Simulation summary

Calculations on argutite (GeO2) with r2SCAN+rVV10 yield a formation enthalpy of -1.90 eV/atom. In experiments on it, the formation enthalpy is -580.1 kJ/mol, or -2.004 eV/atom (298.15 K). With HSE06, we obtain for the magnesium titanium nitride MgTiN2 [Pnma] a calculated band gap of 1.67 eV.